{"compound": "elpasolite LaNaCs2I6", "method": "r2SCAN+rVV10", "energy of formation [eV per atom]": -1.7}
{"compound": "YUO4", "space_group": "I41/amd", "method": "DFT (r2SCAN)", "density [g/cm³]": 8.56, "energy above competing phases [meV/atom]": 25, "cohesive energy [eV/atom]": 7.25}
{"compound": "YbLa2O4I", "space_group": "No. 123", "method": "the Hubbard-I limit (on PBEsol, with multiplets scaled to measurement)", "charge-transfer energy from the filled bands to the 4f shell [eV]": 3.4, "valence of the lanthanide in the Hubbard-I limit": 3}
{"compound": "potassium hexachlorotantalate(V)", "space_group": "No. 216", "method": "DFT (r2SCAN)", "density [g/cm³]": 2.92, "energy above competing phases [meV/atom]": 6, "cohesive energy [eV/atom]": 3.87}
{"compound": "TiCuLu2O6", "space_group": "No. 14", "method": "hybrid DFT (HSE06)", "band gap by HSE06 [eV]": 3.22}
{"compound": "Ni2Cs3O5", "space_group": "No. 65", "method": "DFT (r2SCAN)", "density [g/cm³]": 3.96, "energy above competing phases [meV/atom]": 142, "cohesive energy [eV/atom]": 3.70, "states at Fermi level [per eV per atom]": 0.20}
{"compound": "K5Th2F13", "space_group": "Cmc21", "method": "an optimally tuned hybrid (PBE-based, with a spin-orbit correction)", "calculated excess of the least direct gap over the band gap, by the optimally tuned hybrid [eV]": 0.03}
{"compound": "ReP2O7", "space_group": "No. 148", "method": "DFT (r2SCAN)", "largest atomic moment [μB]": 1.49, "magnetisation [T]": 0.00, "lead of parallel spins over the best other order [meV per magnetic atom]": -4}
{"compound": "low-cristobalite aluminum phosphate", "space_group": "No. 20", "method": "DFT-PBE", "volume [Å³ per atom]": 16, "expt.": "AlPO4 (P3121): volume = 12.89 Å³/atom (diffraction)"}
{"compound": "Rh2KS2", "space_group": "No. 139", "method": "DFT (r2SCAN)", "volume [Å³ per atom]": 20}
{"compound": "NiCo7", "space_group": "No. 187", "method": "DFT-PBE", "energy of formation [eV per atom]": 0.0}
{"compound": "Eu2K2OTe2", "space_group": "No. 139", "method": "r2SCAN+rVV10", "remark": "the magnetic order is undecided", "largest atomic moment [μB]": 6.69, "magnetisation [T]": 0.76, "size of the spin polarisation at Fermi level [%]": 100, "lead of parallel spins over the best other order [meV per magnetic atom]": 0.0}
{"compound": "NaOCN", "space_group": "Pmn21", "method": "DFT (r2SCAN)", "net moment [μB per atom]": 0.0}
{"compound": "Ag3K3Sb2", "space_group": "No. 166", "method": "hybrid DFT (HSE06)", "calculated band gap [eV]": 1.7}
{"compound": "CoCuKO3", "space_group": "No. 15", "method": "DFT (r2SCAN)", "density [g/cm³]": 4.20, "cohesive energy [eV/atom]": 4.16}
{"compound": "VCsF3", "space_group": "No. 194", "method": "r2SCAN+U", "density [g/cm³]": 4.77}
{"compound": "PbDyLi", "space_group": "No. 216", "method": "DFT (r2SCAN)", "volume [Å³ per atom]": 24}
{"compound": "Be4P2Se", "space_group": "No. 119", "method": "r2SCAN+rVV10", "net moment [μB per atom]": 0.0}
{"compound": "K2Mg(CO3)2", "space_group": "Cm", "method": "DFT (r2SCAN)", "energy of formation [eV per atom]": -2.0}
{"compound": "Au3CsS2", "space_group": "No. 63", "method": "r2SCAN+rVV10", "density [g/cm³]": 7.66, "energy above competing phases [meV/atom]": 38, "cohesive energy [eV/atom]": 3.54}
{"compound": "Ni2LiKO4", "space_group": "No. 12", "system": "double counting: following, kelvin: 600", "method": "PBEsol+DMFT at 600 K, paramagnetic", "paramagnet's largest lasting local moment along one axis by DMFT [μB]": 1.0, "largest instantaneous local moment along one axis by DMFT [μB]": 1.35}
{"compound": "BaBiF6", "space_group": "C2", "method": "r2SCAN+rVV10", "volume [Å³ per atom]": 14}
{"compound": "Cu2CaSrP2", "space_group": "No. 194", "method": "hybrid DFT (HSE06)", "net moment [μB per atom]": 0.0}
{"compound": "Co2Sc7Te2", "space_group": "No. 44", "system": "no spin", "method": "DFT (r2SCAN)", "volume [Å³ per atom]": 21}